According to PET-OMat-S (machine-learned potential), RuCo2PdSi8 (Pmmm) (at 16 GPa) has a V/N of 13.0 Å3/atom.
At the DFT (PBEsol) level, TiW₂ (Fmmm, no. 69) shows a lattice parameter a of 3.139 Å, a lattice constant b of 4.491 Å, a cell parameter along the c axis of 13.34 Å, a mass density of 14.67 g/cm^3 and a mean nearest-neighbor separation of 2.711 Å.
According to PBEsol+D3, CaMgO₄ (P2₁/c, no. 14) has a theoretical energy band gap of 3.42 eV.
According to DFT (PBEsol), Si₂CGe (Pmn2₁, no. 31) (+3.6% shear strain between [001] and [010]) has a density of states within about 0.2 eV of the Fermi energy of 0.138 states/eV per atom, an E_strained − E_unstrained of 6.520 meV atom⁻¹ and a shear stress component of 3.883 GPa.
At the DFT (PBEsol) level, ScTaO₄ (P2₁, no. 4) shows a lattice parameter a of 4.999 Å, a lattice constant b of 5.059 Å, a cell parameter along the c axis of 5.202 Å, a mass density of 7.424 g/cm^3, a mean nearest-neighbor separation of 2.013 Å and a ∠(a, c) of the conventional cell of 99.71 degrees.
At the DFT (PBEsol) level, Sr₂NbRuO₆ (I4/m, no. 87) shows a V/N of 12.3 Å3/atom.
According to mBJ, Y₆ScAlN₈ (C2/m, no. 12) (+1% biaxial strain in the (001) plane) has a theoretical lowest direct band-gap energy E_dir of 1.513 eV.
At the RPBE level, YNbO₄ (P2/c, no. 13) (-1% biaxial strain in the (010) plane) shows a V/N of 12.7 Å3/atom. In the lab, unstrained YNbO4 (C2/c) shows a volume of 12.36 Å³/atom (diffraction).
According to HSE06@PBE, Li₂BiNbO₆ (R3̄, no. 148) (+0.5% biaxial strain in the (0001) plane) has a theoretical energy band gap of 2.67 eV.
According to PBE0, LiVF5 (C2/c) (spins ferromagnetic) has a total magnetic moment per atom of 0.14 μ_B/atom.
At the DFT-LDA level, Ba₂ZrTiO₆ (Fm3̄m, no. 225) shows a formation energy of -3.65 eV per atom.
According to r2SCAN meta-GGA, TiTaNb2Co8 (R3m) (-3% biaxial strain in the (0001) plane) has a V/N of 11.8 Å3/atom.
According to DFT-LDA, Li₂TaNbO₆ (R3, no. 146) (+2.4% uniaxial strain along [0001]) has a mh* (harmonic average over directions) of 2.241 m_e, an E_strained − E_unstrained of 4.022 meV atom⁻¹ and a σ_uniaxial (tensile > 0) of 5.286 GPa.
At the PET-MAD-S 1.6 (machine-learned potential) level, ordered Sn₀.₅Ge₁.₅Pb (I4̄m2, no. 119) (+1.5% uniaxial strain along [100]) shows a V/N of 31.4 Å3/atom.
According to HSE06 hybrid DFT, CdHgZnSe₃ (P3m1, no. 156) (on the lattice of CdHgZnS3) has a theoretical lowest direct band-gap energy E_dir of 1.173 eV.
At the PBE0 level, ordered WSe₀.₅Te₁.₅ (P3m1, no. 156) (+2.4% uniaxial strain along [11-20], other dimensions held) shows a theoretical energy band gap of 1.72 eV.
At the DFT (PBE) level, LuSi2NbO8 (I-4m2) shows a formation energy of -2.89 eV per atom.
At the r2SCAN+rVV10 level, ZnSnSeTe (P-6m2) shows a formation energy of -0.22 eV per atom.
According to PBE+U, Li₂La₂Mn₃O₁₀ (I4/mmm, no. 139) has a formation energy of -2.54 eV per atom.
At the DFT (PBEsol) level, PtCu₆ (R3̄m, no. 166) (-3% biaxial strain in the (0001) plane) shows a density of states within about 0.2 eV of the Fermi energy of 0.315 states/eV per atom and a mean in-plane stress (negative in compression) of -13.01 GPa.
At the MACE-MPA-0 (machine-learned potential) level, Sr₂HfSnO₆ (C2/m, no. 12) (+2% biaxial strain in the (001) plane, other dimensions held) shows an E_strained − E_unstrained of 11.36 meV atom⁻¹ and a mean in-plane stress (negative in compression) of 6.358 GPa.
At the MACE-MPA-0 (machine-learned potential) level, Pd₃NiSi₄ (R3, no. 146) shows a bulk modulus K of 138 GPa.
According to PET-OMat-S (machine-learned potential), RuCoNi₂Si₈ (Cm, no. 8) has an isotropic shear modulus μ (Hill approximation) of 41.29 GPa and a modulus of elasticity (Hill average) of 113.9 GPa.
At the r2SCAN meta-GGA level, LaScO₃ (P3m1, no. 156) (at 2 GPa) shows a lattice parameter a of 3.685 Å, a cell parameter along the c axis of 5.809 Å, a mass density of 5.635 g/cm^3, a mean nearest-neighbor separation of 2.191 Å, a shortest center-to-vertex distance in the La coordination polyhedron of 2.338 Å and a maximum distance from La to its first-shell neighbors of 2.479 Å. As measured, LaScO3 (perovskite, Pnma) at ambient pressure has a density of 5.786 g/cm³ (from unit-cell volume).